Calculated properties

| Formula | Symmetry | Theory | Remark | ΔH_f [eV atom⁻¹] | measured |
|---|---|---|---|---|---|
| WCoNi2Si5 | Imm2 | PET-OMat-S (machine-learned potential) | - | -0.26 | - |
| Cu4Hg2SnGeTe8 | Amm2 | DFT (PBEsol) | - | -0.10 | - |
| Y2Sc2InN5 | C2 | DFT (PBEsol) | - | -1.52 | - |
| VCuCd2 | P4/mmm | DFT (LDA) | not the ground state; doubtful: it includes the strain energy of another functional's geometry | 0.33 | - |
| RuS2 | P6_3/mmc | DFT (LDA) | doubtful: it includes the strain energy of another functional's geometry | -0.30 | RuS2 (laurite, Pa-3): formation enthalpy = -47.7 kcal/mol |
| Hg2Mg2S3Te | Cm | DFT (r2SCAN) | - | -0.79 | - |
| HfTaSi4C6 | Cm | MACE-MPA-0 (machine-learned potential) | - | 0.00 | - |
| Bi4Se3 | R-3m | r2SCAN+D3(BJ) | - | -0.30 | - |
| TaCr6Ge6 | P6/mmm | PET-OMat-S (machine-learned potential) | - | -0.06 | - |
| MgTaAg6 | P4/mmm | DFT (PBEsol) | - | 0.19 | - |
| Ca2TaPbO6 | R3 | MS-PBEl | doubtful: it includes the strain energy of another functional's geometry | -2.38 | - |
| Ni3Bi | I4/mmm | rVV10 | doubtful: it includes the strain energy of another functional's geometry | 0.25 | - |
| SnGeS2 | P4/mmm | rVV10 | - | -0.46 | - |
| Zr2NbWS8 | Imm2 | HSE06+D3(BJ) | - | -1.33 | - |
| Mg3HgZn4Se8 | P3m1 | WC | doubtful: it includes the strain energy of another functional's geometry | -0.79 | - |
| Zr3Bi2As | Cmcm | DFT (PBEsol) | - | -0.69 | - |
| RuVO3 | R-3 | DFT (PBEsol) | - | -1.61 | - |
| MoFeIrSn | R3m | DFT (PBEsol) | - | 0.13 | - |
| Ba2CdF6 | I4/mmm | DFT (r2SCAN) | - | -3.56 | - |
| anatase-type ZrO2 | I4_1/amd | DFT (PBEsol) | - | -3.52 | ZrO2 (monoclinic, P21/c): formation enthalpy = -1080 kJ/mol, or -3.73 eV/atom (298 K) |
| Cd2Si | Fm-3m | RPA@r2SCAN | - | 0.25 | - |
| Ge5SSe3Te | I4mm | mBEEF | doubtful: it includes the strain energy of another functional's geometry | -0.05 | - |
| NbCu3Al | Cmcm | hybrid DFT (HSE06) | - | -0.06 | - |
| Cd3Be2S3Te2 | I-4m2 | DFT (PBEsol) | - | -0.50 | - |
| Hf2Ti2In2AlGa | Pmm2 | hybrid DFT (HSE06) | - | -0.34 | - |
| Rb2SnClBr5 | I4mm | hybrid DFT (HSE06) | - | -1.41 | - |
| LaZr2Sn | Cmcm | WC | - | -0.46 | - |
| NaCrSe2 | R-3m | WC | - | -0.79 | - |
| LuPO4 | P4/nbm | DFT (r2SCAN) | - | -3.16 | LuPO4 (I41/amd): formation enthalpy = -1956 kJ/mol (powder, 298.15 K, oxide-melt solution calorimetry) |
| ZnAl2GeO6 | R3 | hybrid DFT (HSE06) | - | -2.41 | - |
| Mg2In2S3Te2 | P-3m1 | BEEF-vdW | - | -0.83 | - |
| LaClAt2 | R3m | PET-MAD-S 1.6+D3(BJ) (machine-learned potential) | - | -1.93 | - |